1. rutile TaO₂ (space group P4₂/mnm), at 6 gigapascals: PET-OMat-S (machine-learned potential) volume 12 Å³ per atom [lab value: TaO2 (I41/a) at ambient pressure: volume = 11.31 Å³/atom (diffraction)]
2. MoWCo4 (space group P-6m2): rSCAN computed band gap 0.0 eV
3. Zn₂SSe (space group P3m1), under biaxial strain of -3.6% in the (0001) plane: PBEsol hole mass (harmonic mean over directions) 0.354 m_e, energy relative to the unstrained cell 26.79 meV/atom, mean in-plane stress, positive in tension -5.705 GPa
4. BiSbS₃, two-dimensional crystal: HSE06 electron affinity 5.0 eV
5. InAl₃N₄ (space group Pm): HSE06@PBE computed band gap 3.3 eV
6. GeSi₂O₆ (space group C2), under biaxial strain of -0.5% in the (001) plane: rigid-ion Morse (force field) energy relative to the unstrained cell 0.165 meV/atom, mean in-plane stress, positive in tension -0.384 GPa
7. Nb2SSe3, sheet, on the lattice of Re2SSe3: LDA density of states within about 0.2 eV of the Fermi level 0.969 states/eV per atom
8. GeSb2STe3, sheet, -3% uniaxial strain in its plane, at right angles to a shortest lattice vector: HSE03 computed smallest direct gap 0.491 eV
9. WCr2B3 (space group C2/m): r²SCAN density of states within about 0.4 eV of the Fermi level 0.557 states/eV per atom
10. MgCo₆Ge₃Si₃ (space group P6̄m2), under biaxial strain of -1.2% in the (0001) plane: PBE strain normal to the (0001) plane 0.515 %
11. Ti₃Pt₂NiGe₃ (space group I4̄m2), under biaxial strain of +2.4% in the (001) plane: r²SCAN strain normal to the (001) plane -2.475 %
12. trigonal IrTe₂: optB88-vdW density of states within about 0.2 eV of the Fermi level 0.693 states/eV per atom, mean Fermi velocity 4.732 10⁵ m/s
13. Ta2O5 (space group Cmmm), +2.25% biaxial strain in the (001) plane, other dimensions held: WC computed band gap 2.1 eV [lab value: Ta2O5 (phase not stated): band gap = 4.0 eV (n-type)]
14. LaPd₂Sb₂ (space group P4/nmm): PBEsol (remark: doubtful: it includes the strain energy of another functional's geometry) formation energy -0.9 eV per atom
15. Pb₅SSe₄ (space group R3̄m): PET-OMat-S (machine-learned potential) (remark: without LO-TO splitting) highest zone-center phonon frequency 196 cm⁻¹
16. GaAl₂BN₄ (space group Pmm2), at 2 gigapascals: optB88-vdW hole mass (harmonic mean over directions) 1.496 m_e
17. Sr₂CdP₂ (space group Ibam): PET-OMat-S (machine-learned potential) volume 28 Å³ per atom
18. 6H-SiC (space group P63mc), started as P63mc: r²SCAN formation energy -0.4 eV per atom [lab value: formation enthalpy = -65.2 kJ/mol (6H, 298 K)]
19. HfTiN2 (space group P4/mmm): LDA formation energy -2.2 eV per atom
20. Ge₅C (space group I4̄m2): PBEsol+SOC density of states within about 0.2 eV of the Fermi level 0.109 states/eV per atom
21. NaSn₂As₂ (space group R3̄m), at 3 gigapascals: rSCAN computed band gap 0.0 eV [lab value: NaSn2As2 (R-3m) at ambient pressure: band gap = 0 eV (a metal, no gap)]
22. Ru2Pd2GeSi3 (space group Pm): PET-OMat-S (machine-learned potential) shear modulus (Hill average) 73.13 GPa, Young's modulus (Hill average) 190.0 GPa
23. Co3Ir2Si10 (space group R-3m), -0.8% biaxial strain in the (010) plane: PBE density of states within about 0.4 eV of the Fermi level 0.335 states/eV per atom
24. BaSrZr₂O₆ (space group P4/mmm), uniaxially strained by +1.6% along [100], zero transverse strain: PBEsol (remark: doubtful: the result may have an error that comes from the set-up or the analysis) mean electron effective mass 0.49 electron masses
25. InAl₂As₂Sb (space group Cm): PBEsol volume 27 Å³ per atom
26. LaYO₃ (space group P3m1), under biaxial strain of +2% in the (0001) plane: PBE energy relative to the unstrained cell 8.850 meV/atom, mean in-plane stress, positive in tension 4.546 GPa
27. IrCoSi₂ (space group Pmn2₁): r²SCAN density 9.938 g/cm³, mean distance to the nearest neighbour 2.315 Å, lattice constant a 3.054 Å, lattice constant b 5.423 Å, lattice constant c 6.200 Å, mean distance from the Co site to its 10 nearest neighbours 2.575 Å
28. Ta3W2Ru5 (space group P2/m): LDA (VWN) density of states within about 0.2 eV of the Fermi level 0.636 states/eV per atom
29. ScAlO₃ (space group R3c), under biaxial strain of -1.5% in the (0001) plane: HSEsol computed smallest direct gap 6.873 eV
30. half-Heusler ErPtBi: PBE net magnetic moment 0.9 μB per atom
31. PrCu₅Fe₄Ge₄ (space group I4/mcm): PBE lattice constant a 8.183 Å, lattice constant c 12.00 Å
32. PbGe3Se8 (space group Cmmm), on the lattice of PbSn3Se8: PBEsol mean distance to the nearest neighbour 2.629 Å, mean distance from the Ge site to its 6 nearest neighbours 2.664 Å